DFT results

Ba4HfZr3O12 (#229); DFT-PBE; atomic volume 15.2 A^3/atom
TaN (#225), constrained to the ZrN lattice; PBE+SOC (remark: doubtful); mean Fermi velocity ⟨vF⟩ 8.276 10⁵ m/s
Fe5Pt3 (#65), constrained to the Fe5Co3 lattice; DFT-PBE; mean nearest-neighbour (NN) spacing 2.428 Å; ⟨dNN⟩ (Pt site, 8-fold coordination) 2.479 Å
ordered Ga0.375Al0.625As (#156), +1.2% biaxial strain parallel to (11-20); DFT-PBE; atomic volume 24.1 A^3/atom
ZrTi3Si4 (Pm), +2% biaxial strain in the (100) plane; DFT-PBEsol; longest Si–neighbour distance in the first coordination sphere 2.890 Å; strain along the (100) plane normal -1.155 %
TiSi2O6 (C222), -2.4% uniaxial strain along [010]; DFT-PBE; total energy per atom referenced to zero strain 2.422 meV atom⁻¹; σ_uniaxial (tensile > 0) -1.875 GPa
Ti2Ag (#139); AM05; DOS within ~0.2 eV of EF 0.686 states/eV per atom; mean Fermi velocity ⟨vF⟩ 3.284 10⁵ m/s
tetragonal perovskite PbTiO3, ε = +4.5% along [110], all other strain components zero; DFT-PBEsol (remark: without LO-TO splitting); highest phonon wavenumber at q = 0 (without LO–TO splitting) 664 1/cm; vs measured: unstrained PbTiO3 (tetragonal perovskite, P4mm): highest zone-centre phonon 626.8 cm⁻¹ (ceramic, 300 K, unpolarised Raman)
FePd (#221); rSCAN (remark: not the ground state); net magnetization 1.79 μB per atom; vs measured: Fe0.5Pd0.5 (alloy, Fm-3m): saturation moment per atom 1.604 μB
WMoO6 (P4/mmm); PET-MAD-S 1.6 (machine-learned potential); atomic volume 13.6 A^3/atom
Ta4O5S5 (P-1); DFT-PBE; DOS within ~0.4 eV of EF 0.177 states/eV per atom
ordered Sn0.2Ge0.8 (#119), +1.5% shear deformation between [100] and [001]; DFT-PBE; mean nearest-neighbour (NN) spacing 2.557 Å; shortest Ge–neighbor distance in the first coordination shell 2.518 Å; longest Ge–neighbour distance in the first coordination sphere 2.660 Å
W3Mo2Si10 (C2/m); DFT-PBE; DOS within ~0.4 eV of EF 0.126 states/eV per atom
Ni2PdIn3 (Cmmm), +3% biaxial strain in the (001) plane; rSCAN; calculated energy band gap 0.00 eV
TaNb2P3 (#8); DFT-r2SCAN; DOS within ~0.2 eV of EF 0.172 states/eV per atom
B2 YZn (Pm-3m); MACE-MPA-0 (machine-learned potential); atomic volume 22.9 A^3/atom; vs measured: volume 22.90 Å³/atom (diffraction)
ZnSiN2 (P3m1); PET-OMat-S (machine-learned potential); elastic tensor component C44 72.76 GPa
Na9Ga4 (#63); DFT-PBEsol; atomic volume 25.8 A^3/atom
EuAgAs (#194); DFT-PBE; maximum site-projected spin moment 6.594 μB
RhCo3 (#25), uniaxial strain ∥ [001]: +3%; DFT-PBE; net magnetization 1.42 μB per atom
rock salt NaBr, -3.6% biaxial strain parallel to (001); HSE06@PBE; calculated energy band gap 5.48 eV; vs measured: unstrained NaBr (rock-salt, Fm-3m): band gap 7.5 eV (approximate)
HfS2, ultrathin sheet; DFT-PBEsol; CBM depth below vacuum 5.20 eV
YSc2AlN4 (#10), uniaxial strain ∥ [010]: -1.5%; PET-OMAD-S (machine-learned potential); atomic volume 11.3 A^3/atom
Li8Ni2Ge3 (#167); DFT-PBE; maximum site-projected spin moment 0.000 μB